First-principles data

CdMg3ZnO5 in Cm
functional: PBE
mean electron mass: 0.28 m_e

manganese palladium telluride (MnPdTe2) in P-3m1, (10-10) face, thickness t = 10.7 Å
functional: LDA
net moment: 0.88 μB/atom

La-In compound LaIn3 in Pm-3m, neutral La vacancy (VLa), 32-atom supercell, La-rich conditions
functional: SevenNet-0 (machine-learned potential)
defect formation energy: 2.32 eV

(11-20) In3AsSb2 surface in P-3m1, thickness t = 4.1 Å
functional: SevenNet-0 (machine-learned potential)
surface energy: 0.19 J/m2

ordered Zr0.4Ti0.6N in C2/m
functional: PBE
lattice constant a: 10.33 Å
lattice constant b: 3.106 Å
lattice constant c: 7.632 Å
density: 6.171 g/cm³
mean distance to the nearest neighbour: 2.143 Å
β of the conventional cell: 119.5 °

SrSi2 in P4332, (001) surface, 6.5 Å film
functional: HSE06
calculated band gap: 0.00 eV
experiment: bulk SrSi2 (P4332): band gap 0.04 eV (polycrystal, electrical transport)

HfZrO4 in Pc, F substituting for O (site 4 of 4), 1 in 16
functional: SevenNet-l3i5 (machine-learned potential)
substitution energy: 0.48 eV

hafnium molybdenum arsenide (HfMoAs2) in Imm2
functional: AM05
remark: doubtful: it includes the strain energy of another functional's geometry
energy of formation: -0.67 eV/atom

BeMgO2 in P3m1, (11-20) surface, 6.1 Å film
functional: PBEsol
ionization energy: 5.67 eV

(100) tetragonal ZrO2 surface, thickness t = 9.0 Å
functional: revTPSS
remark: doubtful: it includes the strain energy of another functional's geometry
surface energy: 1.47 J/m2
experiment: ZrO2 (tetragonal, P42/nmc): mean surface energy 0.9 J/m² (powder, nanostructure, surface enthalpy, nanocrystalline, area from XRD crystallite size, oxide melt solution calorimetry)

delafossite ScCuO2 in R-3m, neutral Cu interstitial, 28-atom cell
functional: PBEsol
largest shift of a host atom: 0.403 Å

(100) chalcostibite CuSbS2 surface in Pnma, thickness t = 9.0 Å
functional: PBEsol
surface energy: 0.45 J/m2